Calculated properties

rhombohedral Ga2TeSe (R3m) by PBE+D3(BJ) => average volume per atom 27 Å³/atom
monoclinic Zr3Si3N8 (C2) by DFT (PBEsol) => average volume per atom 12 Å³/atom
orthorhombic Fe4Ni3 (Immm), -2.4% (001) biaxial strain by MEAM (force field) => average volume per atom 11 Å³/atom
monoclinic MgZnSi2N4 (Pc), +2.4% axial strain in the [010] direction by DFT (PBEsol) => average volume per atom 11 Å³/atom
tetragonal CoIrSi4 (P4/mmm) by DFT (PBE) => average volume per atom 14 Å³/atom
trigonal Al3PAsSb (P3m1) by PET-MAD-S 1.6 (machine-learned potential) => average volume per atom 24 Å³/atom
nevskite (BiSe) (P-3m1) by DFT-LDA => average volume per atom 28 Å³/atom; vs lab value: BiSe (Fm-3m): volume 26.87 Å³/atom (diffraction)
Ba2SnO4 (Pnma) by DFT (PBEsol) => average volume per atom 19 Å³/atom; vs lab value: Ba2SnO4 (I4/mmm): volume 16.17 Å³/atom (diffraction)
monoclinic HfZrNi2Si4 (Pm), +1.5% (001) biaxial strain by DFT (PBEsol) => average volume per atom 14 Å³/atom
rhombohedral RbLuSe2 (R-3m) by PW91 => average volume per atom 30 Å³/atom; vs lab value: volume 29.06 Å³/atom (153 K, diffraction)
monoclinic Re2N3F3 (C2) by rev-vdW-DF2 => average volume per atom 13 Å³/atom
rhombohedral CdZn2S3 (R3), -1% (0001) biaxial strain by Stillinger-Weber (force field) => average volume per atom 21 Å³/atom
orthorhombic Cd2ZnTe3 (Cmc21) by bond-order (force field) => average volume per atom 32 Å³/atom
In3Ga2AlAs6 (P3m1) by DFT (PBEsol) => average volume per atom 25 Å³/atom
tetragonal Zn2SSe (P-4m2) by CHGNet 0.3.0 (machine-learned potential) => average volume per atom 22 Å³/atom
trigonal PbSi5 (P3m1), +1.2% axial strain in the [0001] direction by DFT (PBEsol) => average volume per atom 23 Å³/atom
HfZr3N4 (C2/m), -3% uniaxial strain along [100] by PET-MAD-S 1.6 (machine-learned potential) => average volume per atom 12 Å³/atom
antifluorite Rb2Se, at a pressure of 4 GPa by DFT (r2SCAN) => average volume per atom 37 Å³/atom; vs lab value: Rb2Se (Fm-3m) at ambient pressure: volume 42.97 Å³/atom (diffraction)
PbGeCO (P3m1) by DFT (r2SCAN) => average volume per atom 17 Å³/atom
Ge (Fm-3m), at 1.5 GPa by DFT-LDA => average volume per atom 18 Å³/atom; vs lab value: Ge (Fd-3m) at ambient pressure: volume 22.64 Å³/atom (298 K, diffraction)
tetragonal Co4Hf4Si7 (I4/mmm) by DFT (r2SCAN) => average volume per atom 14 Å³/atom
orthorhombic Al2B2N3P (Pmm2) by PBE+D3(BJ) => average volume per atom 13 Å³/atom
monoclinic CsH2AsO4 (P21/m), -0.5% axial strain in the [100] direction by DFT (PBE) => average volume per atom 17 Å³/atom; vs lab value: unstrained CsH2AsO4 (Fdd2): volume 15.72 Å³/atom (diffraction)
NiAs-type TiS, +1.5% (0001) biaxial strain by DFT (PBE) => average volume per atom 15 Å³/atom; vs lab value: unstrained TiS (P63/mmc): volume 15.18 Å³/atom (diffraction)